First-principles data

| Formula | Symmetry | System | expt. | Functional | Cell volume per atom [Å³/atom] |
|---|---|---|---|---|---|
| Hg4ZnSe4Te | Imm2 | - | - | optPBE-vdW | 31.0 |
| In3AlSb4 | R3m | - | - | HISS | 33.0 |
| Ga2O3 | Ia-3 | at 1.5 GPa | Ga2O3 (C2/m) at ambient pressure: volume = 10.44 Å³/atom (273 K, diffraction) | GFN1-xTB (tight binding) | 10.7 |
| LaPd<sub>2</sub>Au | P4/mmm | - | - | r²SCAN+D3(BJ)-ATM+SOC | 19.3 |
| theta-Al<sub>2</sub>Cu | - | - | volume = 14.96 Å³/atom (diffraction) | DFT-LDA | 14.0 |
| Ba<sub>2</sub>GaSi<sub>3</sub> | Pmm2 | - | - | DFT (PBEsol) | 24.9 |
| MgBiO<sub>3</sub> | R-3 | -1% (10-10) biaxial strain | - | BEEF-vdW | 13.9 |
| Rb<sub>2</sub>TeBr<sub>6</sub> | I4/m | - | - | DFT-LDA | 32.0 |
| L21 MnCo<sub>2</sub>Al | - | +2.4% (111) biaxial strain | - | DFT (PBEsol) | 11.5 |
| CdZn2SeTe2 | I-4m2 | - | - | PET-OMAD-S (machine-learned potential) | 28.0 |
| LaNbO4 | Cmc21 | - | LaNbO4 (C2/c): volume = 13.95 Å³/atom (diffraction) | MACE-MPA-0 (machine-learned potential) | 14.2 |
| half-Heusler HfCoBi | - | - | - | r2SCAN meta-GGA | 19.4 |
| CaMg<sub>3</sub>Se<sub>4</sub> | Cm | 2 GPa | - | DFT (PBEsol) | 25.0 |
| Ag2InSnSb2 | R3m | -2.25% uniaxial strain along [0001] | - | DFT (PBEsol) | 24.9 |
| ScCu<sub>4</sub>In | F-43m | +1.6% axial strain in the [001] direction | - | BLYP | 15.8 |
| Ta<sub>2</sub>Mo<sub>2</sub>CN | Imm2 | - | - | r²SCAN+SOC | 12.7 |